Simulation summary

Compound  Symmetry  System  Functional  Remark  Result  measured
platinum dibismuthide(110) surface  Pnnm, #58  8.6 Å film  DFT (r2SCAN)  -  vacuum work function 4.26 eV  -
wurtzite indium antimonide  P6_3mc, #186  -  DFT (LDA)  -  calculated E_LUMO − E_HOMO 0.000 eV  -
NaPb2O6I  P2_1/c, #14  S dopant on an O site (site 3 of 3), 1 in 24  hybrid DFT (HSE06)  -  energy of substitution 2.38 eV  -
zircon-type ScAsO4  I41/amd  (110) surface, 7.1 Å film  DFT (LDA)  -  CBM depth below vacuum 4.72 eV  -
VPt2S4Te2  P-1, #2  -  HISS  -  maximum atom-resolved spin moment 1.897 μB  -
Ca2HgBr6  C2/m  sheet, 4 layers  r²SCAN+D3(BJ)  -  effective mass of electrons 0.49 m_0  -
In3Ga3N4As2  P3m1, #156  Sn dopant on a Ga site (site 2 of 3), 1 in 9  DFT (r2SCAN)  -  lattice constant a 3.615 Å; cell length c 18.37 Å; mean distance between the dopant and its 3 nearest neighbours 2.517 Å; per-atom volume change ΔV/V0 2.060 %  -
GaAl5  P-3m1  (10-10) surface, 9.9 Å film  DFT (r2SCAN)  -  density of states N(E) averaged over approximately EF ± 0.2 eV 0.393 states/eV per atom  -
NbAgIn2  P4/mmm, #123  Mg dopant on an Ag site, 1 in 8  DFT (r2SCAN)  -  density of states N(E) averaged over approximately EF ± 0.4 eV 0.353 states/eV per atom  -
BiSbTe  Pnma, #62  Si dopant on a Sb site, 1 in 8  rev-vdW-DF2  -  energy of substitution 1.07 eV  -
Co4Cu(10-11) surface  R-3m, #166  4.2 Å film  DFT (PBEsol)  -  vacuum work function 4.63 eV  -
A15 Mo3Ge  Pm-3n  Sr substituting for Mo, 1 in 24  DFT (r2SCAN)  -  energy of substitution 4.34 eV  -
Hf4Ni3Cu  Pm  -  HSE12s  -  density of states N(E) averaged over approximately EF ± 0.4 eV 0.526 states/eV per atom  -
Pt4PdNi3Ge8  Cm  Cu substituting for Ni (site 3 of 3), 1 in 6  DFT (PBEsol)  -  energy of substitution 0.97 eV  -
Hf3Pt2Se10  C2/m  -  rev-vdW-DF2  -  calculated band-gap energy 0.17 eV  -
LaPdGa  P-6m2, #187  -  WC  -  density of states N(E) averaged over approximately EF ± 0.4 eV 0.768 states/eV per atom; Voigt–Reuss–Hill shear modulus 15.72 GPa; Young's modulus (Voigt–Reuss–Hill average) 44.31 GPa; C11 127.8 GPa; C12 110.9 GPa; C13 63.78 GPa  -
GeSi5C5Sn  Pm, #6  Bi dopant on a Sn site, 1 in 4  SG4  doubtful: it includes the strain energy of another functional's geometry  energy of substitution 2.42 eV  -
TiSnSSe3  -  neutral Sn-on-Se antisite (site 4 of 6) in a sheet, 36-atom cell, from the pure elements  SevenNet-l3i5 (machine-learned potential)  -  formation energy E_f 0.67 eV  -
Nb4Mo8Ir3Rh  Cm, #8  -  PET-MAD-S 1.6 (machine-learned potential)  -  ΔEf -0.21 eV per atom  -
NiAsO2  P1, #1  neutral Ni vacancy (next to 3 As and 2 O), 32-atom cell  r²SCAN+rVV10  not the ground state  total spin moment per cell 8 μB; maximum atom-resolved spin moment 1.610 μB  -
TiIrCoSi  F-43m, #216  As dopant on a Si site, 1 in 8  DFT (PBEsol)  not the ground state  energy of substitution 1.88 eV  -
calcium selenite  P2_1/c, #14  Sb dopant on a Se site, 1 in 8  PET-OMat-S (machine-learned potential)  -  energy of substitution 0.25 eV  -
MgY2S4  Cmc21  neutral S interstitial, 42-atom cell, from the pure elements  DFT (LDA)  doubtful: it includes the strain energy of another functional's geometry  formation energy E_f 0.59 eV  -
Ga2PAs(010) surface  P2_1/m, #11  17.6 Å film  DFT (r2SCAN)  -  CBM depth below vacuum 4.23 eV  -
B1 uranium arsenide  -  Si dopant on an As site, 1 in 16  DFT (r2SCAN)  doubtful: it includes the strain energy of another functional's geometry  energy of substitution 1.69 eV  -
CrRu2(10-10) surface  P6_3/mmc, #194  14.2 Å film  DFT (r2SCAN)  doubtful: the run may have ended in a false, metastable or unconverged electronic or spin state  magnetic moment per atom 0.11 μB/atom  -
MgSc2Fe(110) surface  P4/mmm, #123  11.0 Å film  HSEsol  -  calculated band-gap energy 0.00 eV  -
FeSi2  Cmce  Au substituting for Fe (site 2 of 2), 1 in 8  PBEsol+DMFT  -  highest long-lived on-site d-electron moment in the paramagnetic (PM) phase 0.236 μB; largest instantaneous d-shell magnetic moment 1.567 μB  -
cadmium tin phosphide chalcopyrite  -  -  DFT (r2SCAN)  -  lattice constant a 5.932 Å; cell length c 11.60 Å  a = 5.9, c = 11.52 Å
MnFe2Si  Fm-3m, #225  Pd dopant on a Si site, 1 in 8  HSE03  -  density of states N(E) averaged over approximately EF ± 0.4 eV 0.508 states/eV per atom; spin polarization around the Fermi energy -42.63 %; total spin moment per cell 68.17 μB; maximum atom-resolved spin moment 3.477 μB  -
GeBiTe3  P-31m, #162  2D form, 4 layers  r²SCAN+D3(BJ)-ATM  -  ionization potential (IP) 5.12 eV  -
Sc4HfTiO10  Cm, #8  Hg dopant on a Sc site (site 1 of 4), 1 in 12  hybrid DFT (HSE06)  -  calculated largest spacing between adjacent energy levels near the Fermi level 3.168 eV; calculated E_LUMO − E_HOMO 1.380 eV; total spin moment per cell 1 μB; maximum atom-resolved spin moment 0.349 μB  -